crystal & space group & case & theory & remark & calculated electronic band gap [eV] & measured \\
\hline
Mg3HgTe4 & P-43m & - & G0W0 with spin-orbit coupling & - & 2.24 & - \\
Co$_{15}$La$_2$Li$_2$ & R$\bar{3}$m, rhombohedral & - & r2SCAN & - & 0.00 & - \\
CdHg$_2$Te$_3$ & Imm2, orthorhombic & - & HSE06 & - & 0.47 & - \\
rock-salt mercury telluride & Fm$\bar{3}$m, cubic & - & HSE06 & - & 0.00 & HgTe (F-43m): band gap 0 eV (a semimetal, at an unstated temperature) \\
Al$_2$GeN$_4$Zn & I$\bar{4}$2m, tetragonal & - & HSE06 & - & 4.27 & - \\
ordered Cd$_{0.2}$Zn$_{0.8}$Se & R3m, rhombohedral & - & HSE06 & - & 1.95 & Cd0.2Zn0.8Se (alloy, zincblende, F-43m): band gap 2.37 eV (film, 300 K, spectroscopic ellipsometry) \\
BiScSe$_3$ & R3m, rhombohedral & - & HSE06 & - & 1.51 & - \\
Ga$_2$GeS & I$\bar{4}$2d, tetragonal & - & HSE06+D3 & - & 1.75 & - \\
LaNb2Ge2 & I4/mmm & - & r2SCAN & - & 0.00 & - \\
BaPb$_3$ & P6$_3$/mmc, hexagonal & - & r2SCAN & - & 0.00 & BaPb3 (R-3m): band gap 0 eV (a metal, no gap) \\
Cu2CdSiSeS3 & Pmn21 & - & HSE06 & - & 2.08 & - \\
Ga$_3$MgSr$_2$ & Cm, monoclinic & - & HSE06 & - & 0.00 & - \\
K$_2$O$_3$Zn$_2$ & P2$_1$/c, monoclinic & - & HSE06 & - & 3.14 & - \\
tetraarsenic tetraselenide & P2$_1$/c, monoclinic & - & r2SCAN+rVV10 & - & 1.34 & As4Se4 (amorphous): optical gap 1.55 eV (298 K, photon energy where absorption coefficient is about 8 cm-1, optical transmission) \\
K$_2$Te$_3$Zr & P2$_1$/c, monoclinic & - & HSE06 & - & 0.72 & - \\
Nd2Fe4Ir13 & R3m & - & r2SCAN & 4f levels left out & 0.00 & - \\
BZBP & Pmn2$_1$, orthorhombic & - & r2SCAN & - & 5.57 & - \\
2H-CuAlO2 & P63/mmc & - & r2SCAN+U+rVV10 & - & 2.27 & - \\
La$_2$O$_5$Sr$_2$ & Cmcm, orthorhombic & - & HSE06 & - & 4.48 & - \\
zinc arsenate & P2$_1$/c, monoclinic & - & HSE06 & - & 4.35 & - \\
palladium sulfate & C2/c, monoclinic & - & HSE06 & - & 3.15 & - \\
Bi$_2$Ca$_2$OSr$_2$ & I4/mmm, tetragonal & - & HSE06 & - & 1.32 & - \\
cadmium pyroniobate & Fd$\bar{3}$m, cubic & - & HSE06 & - & 3.55 & - \\
O$_7$Sc$_3$W & C2, monoclinic & no spin & r2SCAN & - & 0.89 & - \\
Bi3O2S3 & I4/mmm & - & HSE06 & - & 0.87 & - \\
As$_2$Ca$_2$Cd & Cmc2$_1$, orthorhombic & - & r2SCAN & - & 1.35 & band gap 1.0 eV (UV/vis absorption) \\
B$_6$Mn$_5$ & Cmmm, orthorhombic & - & r2SCAN+rVV10 & - & 0.00 & - \\
AgCdF6 & P-1 & - & HSE06 & - & 1.88 & - \\
O$_6$Rh$_2$U & P4$_2$/mnm, tetragonal & - & an optimally tuned hybrid with spin-orbit coupling & - & 1.30 & - \\
HgMg$_2$Te$_3$ & P3m1, trigonal & - & r2SCAN+rVV10 & - & 0.95 & - \\
Li$_4$NbO$_{12}$Ta$_3$ & R3, rhombohedral & - & HSE06 & - & 5.21 & LiNb0.25Ta0.75O3 (alloy, R3c): band gap 4.18 eV (diffuse reflectance) \\
Ga$_4$GeSb$_2$Te & I$\bar{4}$, tetragonal & - & G0W0 with spin-orbit coupling & - & 0.80 & - \\